DFT results

| Crystal | Space group | experimental value | Functional | Result |
|---|---|---|---|---|
| Cu2 Ge1 S3 | Imm2 | Cu2 Ge1 S3 (Cc): band gap = 1.65 eV (powder, 295 K, quantum-efficiency edge) | HSE | calculated least direct gap 0.65 eV; calculated band gap with spin-orbit coupling 0.65 eV; calculated least direct gap with spin-orbit coupling 0.65 eV |
| Cs2 K1 O14 Si4 U2 | P2/m | - | r2SCAN+U | calculated least direct gap 1.80 eV; calculated band gap with spin-orbit coupling 1.16 eV |
| K1 Ni1 S4 U2 | Cmcm | - | HSE | calculated least direct gap 0.70 eV |
| Cs2 F2 H4 Si1 | C2/m | - | HSE | calculated least direct gap 4.49 eV; calculated band gap with spin-orbit coupling 4.45 eV |